DFT results

compound; symmetry; system; method; magnetic moment [μ_B/atom]; measured
Fe5Ni6Al; Immm, orthorhombic; uniaxial [001] strain of +1.5%; r2SCAN meta-GGA; 1.44; -
Fe3GeO4; I-42m, tetragonal; keeping the Cu3GeO4 lattice; DFT (PBEsol); 1.30; -
UCu2Si2; I4/mmm, tetragonal; -; PBEsol+SOC; 0.00; saturation moment per atom 0.31 μB (single crystal, 4.2 K, magnetisation)
MnFe8Ni3; Pmmm, orthorhombic; -; PBEsol+SOC; 2.08; -